InAlV2O8 in P-3m1 / DFT (r2SCAN) / net magnetization 0.00 Bohr magnetons per atom
Sr2NiTeO6 in I4/m, +1% uniaxial strain along [001] / DFT (PBE) (remark: not the ground state) / net magnetization 0.20 Bohr magnetons per atom
orthorhombic Ag2FeCrF7 in Imma, #74 / DFT (r2SCAN) / net magnetization 0.64 Bohr magnetons per atom
MoVS3Te, sheet, +2.4% biaxial strain in its plane / DFT (r2SCAN) / net magnetization 0.10 Bohr magnetons per atom
cubic Fe3Ge in Pm-3m, #221 / DFT-LDA / net magnetization 1.44 Bohr magnetons per atom [experimental value: net moment 1.65 μB/atom (by magnetisation measurements)]
hexagonal ErPt5 in P6/mmm, #191, -2.4% strain along [11-20], no Poisson relaxation / DFT (PBEsol) / net magnetization 0.44 Bohr magnetons per atom
rhombohedral Co3Pb2S2 in R-3m, #166 / optB88-vdW / net magnetization 0.14 Bohr magnetons per atom
Li2VTe2 in P-4m2 / rSCAN / net magnetization 0.60 Bohr magnetons per atom
KLi2MnO3 in Cmcm / DFT (r2SCAN) / net magnetization 0.00 Bohr magnetons per atom
Mg24LuEu4 in I-43m / PBE+U / net magnetization 1.05 Bohr magnetons per atom
monoclinic RuPt2NiSi4 in Pm, #6 / WC / net magnetization 0.03 Bohr magnetons per atom
Fe2PCl, sheet, uniaxially strained by +1% along a shortest lattice vector, transverse dimensions unchanged / DFT (PBE) / net magnetization 1.30 Bohr magnetons per atom
tetragonal SrCaRu2O6 in P4/mmm, #123, at a pressure of 12 GPa / revPBE (remark: doubtful) / net magnetization 0.34 Bohr magnetons per atom
rhombohedral Rb2Ni3HfF12 in R-3m, #166 / PBE+U / net magnetization 0.11 Bohr magnetons per atom
hexagonal AgCu2Co in P-6m2, #187 / DFT (PBEsol) / net magnetization 0.42 Bohr magnetons per atom
L10 MnPd, under +1.8% shear between [100] and [001] / LAK / net magnetization 0.00 Bohr magnetons per atom